DFT results

crystal; symmetry; system; observed; theory; remark; result
Li2Ni2InO5; C2/m; -; -; DFT-r2SCAN; -; "density 5.78 g/cm³; energy above competing phases 58 meV/atom; cohesive energy 4.49 eV/atom; states at Fermi level 0.38 per eV per atom"
rutile SnO2; P42/mnm; -; -; r²SCAN+rVV10; -; magnetic moment 0.00 μB per atom
cubic Al7 Cu24 Te1; Pm-3m; -; -; DFT-r2SCAN; -; bulk modulus 144 GPa
orthorhombic Cr1 O6 Ta1 Ti1; Cmm2; -; -; r²SCAN+U; -; magnetic moment 0.00 μB per atom
tetragonal Na2 S4 Ti1 Zn1 (001) surface; I-4; -; -; DFT-r2SCAN; -; surface energy 0.42 J/m²
monoclinic In23 Mo1 S6 Se30 (31-2) surface; Cm; -; -; r²SCAN+rVV10; -; surface energy 0.42 J/m²
NbMn2Co4Sn4; P4/mmm; -; -; DFT-r2SCAN; -; "shear modulus 35 GPa; Young's modulus 85 GPa"
monoclinic As1 Na2 Sb1 Te4; P2/m; -; -; r²SCAN+rVV10; -; bulk modulus 35 GPa
rhombohedral O3 Y2; R-3c; -; -; PBEsol, with faces that a learned potential relaxed and DFT didn't; -; formation energy of a 5 nm particle, from slabs that a learned potential relaxed and DFT didn't -3.436 eV per atom
hexagonal Cu6 Ga1 Ge1 (30-31) surface; P-6m2; -; -; DFT-r2SCAN; -; surface energy 1.30 J/m²
Ti3NbCd2AlPbC2; R-3m; -; -; r²SCAN+rVV10; -; "density 7.32 g/cm³; energy above competing phases 48 meV/atom; cohesive energy 5.18 eV/atom; states at Fermi level 0.34 per eV per atom"
orthorhombic O2 Ti1; Pbcn; -; O2 Ti1 (rutile, P42/mnm): bulk modulus = 222 GPa (298 K); DFT-r2SCAN; -; bulk modulus 220 GPa
V5O8(PO4)3; P4/n; -; -; DFT-HSE06; -; formation energy -2.34 eV per atom
monoclinic Ac1 Br1 F5 I1 Pb2 (13-1) surface; C2; -; -; r²SCAN+rVV10; -; surface energy 0.51 J/m²
hexagonal B6 Mg2 Na1 Sc2; P-6m2; -; -; DFT-r2SCAN; -; formation energy -0.51 eV per atom
Ge3As2Te6; P63mc; -; -; rev-vdW-DF2; -; magnetic moment 0.00 μB per atom
cubic Ge1 Hf1; Fm-3m; -; -; DFT-r2SCAN; -; "shear modulus 59 GPa; Young's modulus 152 GPa"
MgAs4; P41212; -; volume = 22.91 Å³/atom (diffraction); r²SCAN+rVV10; -; volume 23.1 Å³ per atom
tetragonal In1 Se2 Tl1 (102) surface; I-42d; -; -; r²SCAN+rVV10; -; surface energy 0.42 J/m²
monoclinic Al1 Ge3 Ni1 Pd3; Pm; -; -; DFT-r2SCAN; -; volume 15.2 Å³ per atom
MgIn3Te4; Pm-3m; -; -; r²SCAN+rVV10; -; volume 28.9 Å³ per atom
monoclinic Ag1 F5 Ge1; C2/c; -; -; DFT-r2SCAN; -; magnetic moment 0.00 μB per atom
tetragonal Cu1 Ir1 Pt14 Si8 (001) surface; P-42m; -; -; DFT-r2SCAN; on the second side of (001), next to Pt; "barrier to splitting gaseous CH4 in r2SCAN 1.39 eV; transition-state energy for splitting CH4 in r2SCAN 1.39 eV; energy of CH4's fragments side by side in r2SCAN 0.81 eV"
orthorhombic B4 Be2 Ir6 Na1 Sr2; Fddd; neutral V_{Sr} center, strontium chemical potential at its upper limit; -; DFT-r2SCAN; -; formation energy 4.38 eV
monoclinic Al1 O4 V1; C2/m; -; -; DFT-r2SCAN; -; "density 3.70 g/cm³; energy above competing phases 11 meV/atom; cohesive energy 6.12 eV/atom"
orthorhombic F1 Ga1 O1; Pmmn; -; -; r²SCAN+rVV10; -; computed band gap 3.90 eV
orthorhombic La1 Ni8 Pr1 Ru2; Pmm2; -; -; DFT-r2SCAN; 4f levels left out; computed band gap 0.00 eV
Mn8Ru6Si4Bi5; Cmmm; -; -; DFT-r2SCAN; -; formation energy -0.08 eV per atom
rhombohedral Ca8 Ga12 O27; R3m; -; -; HSEsol; -; magnetic moment 0.00 μB per atom
cubic Mg2 O8 Ti3 (110) surface; P4332; -; -; DFT-r2SCAN; -; ionization energy 8.31 eV
NaLi2Gd2AlSi2O8F4; Ibca; -; -; r²SCAN+U ΔSCF, scaled to measurement; -; estimated energy of Ce³⁺'s lowest 4f-5d absorption 2.84 eV
monoclinic Al1 F31 Mg7 O1 Zn8; Cm; -; -; r²SCAN+rVV10; -; "depth of the self-trapped hole's level 3.20 eV; hole self-trapping energy 1.56 eV"